Task: estimate the rev-vdW-DF2 result for the (110) surface of V9Mo2 (C2/m) (4.0 Å film).
Answer: average DOS within approximately ±0.2 eV of the Fermi level 1.113 states/eV per atom

Task: estimate the DFT-PBEsol result for a substitutional tungsten impurity at the titanium site in titanium oxide (Ti4O5) (I4/m) (1 of 16 replaced).
Answer: substitutional energy 4.56 eV

Task: estimate the DFT-HSE06 result for a substitutional potassium impurity at the niobium site (8-fold site) in niobium silicide (Nb5Si3) (P6_3/mcm) (1 of 20 replaced).
Answer: substitutional energy 7.01 eV

Task: estimate the DFT-PBEsol result for a neutral missing rhodium atom (8-fold site) in Ru2Rh3CoAl6 intermetallic (I4/mmm) (relative to the pure elements, supercell of 24 atoms).
Answer: formation enthalpy 2.73 eV

Q: What does BLYP give for ZrTiSn (P-62m) (remark: doubtful: it includes the strain energy of another functional's geometry)?
A: The E_f is -0.26 eV atom⁻¹.

Q: What does HSE12s give for substitutional gold in rhombohedral Sb (6.25% Au substitution)?
A: The average DOS within approximately ±0.4 eV of the Fermi level is 0.329 states/eV per atom.

Q: What does DFT-PBEsol give for a (001) thin film of RhPtPd4 intermetallic (thickness: approx. 13 Å, indexing: ordered cell, substitution: Cu for outermost Pd)?
A: The vacuum work function is 4.93 eV.

Q: What does MACE-MPA-0 (machine-learned potential) give for LaInZnTeSe2 (Pm)?
A: The E_f is -1.02 eV atom⁻¹.

Q: What does DFT-PBEsol give for the (0001) surface of Ta4Mo3 (R-3m) (13.1 Å film)?
A: The vacuum work function is 3.81 eV.

Task: estimate the DFT-r2SCAN result for the neutral copper interstitial in lanthanum scandium oxide (LaSc3O6) (R3) (40-atom host supercell).
Answer: calculated largest spacing between adjacent energy levels near the Fermi level 2.585 eV and calculated electronic gap between occupied and empty levels 0.633 eV

Q: What does DFT-HSE06 give for the (110) surface plane of potassium fluoride (KF) (Pm-3m) (film thickness 9.0 Å)?
A: The VBM depth below vacuum is 6.82 eV.
Experimentally, KF (Fm-3m) has an ionisation energy of 10.44 eV (photoelectric threshold).

Task: estimate the DFT-PBEsol result for the (11-20) surface of NaCd4P3 (R-3m) (10.8 Å film).
Answer: vacuum work function 4.62 eV

Q: What does SOGGA11 give for a neutral missing oxygen atom (site 2 of 3) in nickel thallium lead oxide (NiTl2PbO6) (C2) (relative to the pure elements, supercell of 30 atoms) (remark: doubtful: it includes the strain energy of another functional's geometry)?
A: The formation enthalpy is 1.39 eV.

Task: estimate the DFT-HSE06 result for a substitutional bismuth impurity at the indium site in indium phosphide (InP) (1 of 16 replaced).
Answer: calculated largest spacing between adjacent energy levels near the Fermi level 0.884 eV and calculated electronic gap between occupied and empty levels 0.884 eV
Experiment gives undoped InP (sphalerite, F-43m) a band gap of 1.35 eV (at Γ).

Q: What does r²SCAN+SOC give for the (11-20) surface plane of La2Au6Al intermetallic (P-3m1) (film thickness 12.5 Å)?
A: The vacuum work function is 4.30 eV.

Q: What does DFT-r2SCAN give for the (100) surface plane of strontium ruthenium germanide (SrRuGe3) (I4mm) (film thickness 6.6 Å)?
A: The vacuum work function is 3.89 eV.

Task: estimate the DFT (LDA) result for Ge3S2Se (P2_1/m) (remark: doubtful: it relaxed to a cell whose proportions differ from the given one's by over 8%).
Answer: E_f -0.31 eV atom⁻¹

Task: estimate the DFT-HSE06 result for a substitutional niobium impurity at the copper site (site 1 of 2) in kesterite Cu2ZnSnSe4 (1 of 10 replaced) (remark: doubtful: the moment doesn't fit the electron count, so bands are partly filled on this k-mesh).
Answer: calculated largest spacing between adjacent energy levels near the Fermi level 0.230 eV, calculated electronic gap between occupied and empty levels 0.000 eV, M_tot per cell 0.750 μB and largest local spin magnetic moment μ_spin 0.952 μB
Experimentally, undoped Cu2ZnSnSe4 (I-4) has a band gap of 1.0 eV.

Q: What does DFT-r2SCAN give for the (100) surface plane of yttrium platinum gallium germanide (YPt2GaGe) (P4/nmm) (film thickness 4.1 Å)?
A: The vacuum work function is 3.79 eV.

Q: What does HSE12s give for the (11-20) surface plane of ZnAlAsSe (R3m) (film thickness 6.0 Å)?
A: The calculated bandgap energy is 1.69 eV.

Task: estimate the vdW-DF2 result for La4PtCu3 intermetallic (Pmm2).
Answer: average DOS within approximately ±0.4 eV of the Fermi level 1.054 states/eV per atom

Task: estimate the r²SCAN+SOC result for a substitutional germanium impurity at the platinum site (next to 11 Pt and 1 Ti) in TiPt8 intermetallic (I4/mmm) (6.25% Ge substitution).
Answer: average DOS within approximately ±0.4 eV of the Fermi level 0.677 states/eV per atom

Task: estimate the DFT-r2SCAN result for the (100) surface plane of GeO2 (Pnma) (film thickness 9.7 Å).
Answer: surface energy per unit area 1.31 J/m²

Task: estimate the PBE0 result for CsTiTeSe (Cc).
Answer: calculated bandgap energy 2.64 eV